Computed values

| formula | symmetry | case | method | remark | result | experiment |
|---|---|---|---|---|---|---|
| 2H β-gallium selenide | - | two-dimensional crystal, 3 layers | HSE06@PBE | - | calculated energy band gap 2.00 eV | GaSe (P63/mmc): band gap = 3.5 eV (film, doped, 1 layer, 77 K, scanning tunnelling spectroscopy) |
| orthorhombic chromium monoboride | - | neutral antisite chromium on the boron sublattice (Cr_B), 24-atom cell | DFT-PBEsol | - | average DOS within approximately ±0.4 eV of the Fermi level 0.670 states/eV per atom | - |
| Sn3Se2S4 | P-1 | - | MACE-MPA-0+D3(BJ) (machine-learned potential) | - | isotropic shear modulus μ (Hill approximation) 23.96 GPa; polycrystalline Young's modulus (Hill) 59.36 GPa; isotropic Poisson ratio (VRH) 0.239 | - |
| BN | F-43m | (110) surface, 6.4 Å film | HSE06@PBE | - | calculated energy band gap 3.73 eV | bulk BN (zinc blende, F-43m): band gap = 6.2 eV (soft x-ray emission spectroscopy) |
| In2GaSb3 | P3m1 | neutral interstitial lithium (Li_i), 24-atom cell | DFT-PBE | - | average DOS within approximately ±0.4 eV of the Fermi level 0.138 states/eV per atom | - |
| Ga2SeS | P63mc | sheet, 3 layers | GLLB-SC | - | calculated lowest direct band-gap energy E_dir 2.661 eV | - |
| Al5P2As3 | R3m | - | r2SCAN0 | - | calculated largest eigenvalue gap in the neighborhood of the Fermi level 2.901 eV; calculated energy separation between the highest filled and lowest empty states 2.901 eV | - |
| 2H-CuAlO2 | P63/mmc | Hg substituting for Al, 1 in 8 | LDA+U | doubtful: the moment doesn't fit the electron count, so bands are partly filled on this k-mesh | total spin magnetic moment of the cell 0.890 Bohr magnetons; maximum spin magnetic moment on a single atom 0.131 Bohr magnetons | - |
| tetragonal rutile tin dioxide | - | neutral interstitial fluorine (F_i), 24-atom cell, O-rich | DFT-PBEsol | - | ΔEf 1.12 eV | - |
| LiNbO3-type magnesium metasilicate | - | (11-20) slab, 9.8 Å film | HSE06@PBE | - | ionization energy 7.82 eV | - |
| TaWMo | I4mm | (100) slab, 4.8 Å film | DFT-PBEsol | - | workfunction 3.89 eV | - |
| BiSb3S3Te3 | - | neutral Sb-on-S antisite (next to 2 Bi and 1 Sb) in a sheet, 20-atom cell | DFT-PBE | - | distance between the outermost atomic planes 7.614 Å; average outward displacement of the defect's nearest neighbors -0.083 Å; largest atomic shift in the host crystal 0.438 Å | - |
| TiCoGa5 | P4/mmm | W substituting for Ti, 1 in 4 | DFT-PBE | - | energy of substitution 2.80 eV | - |
| Ru2GeSi | P21 | - | rSCAN | doubtful: the gap is so narrow that the bands may be inverted | average electron effective mass 1.10 m0 | - |
| WGeSi | I4mm | bismuth on the germanium site (Bi_Ge), 1 in 9 | DFT-PBE | - | average DOS within approximately ±0.4 eV of the Fermi level 0.214 states/eV per atom | - |
| thallium(I) oxide | R-3m | two-dimensional crystal, 4 layers | PBE+D3(BJ) | - | energy of cleavage 0.42 J/m2 | - |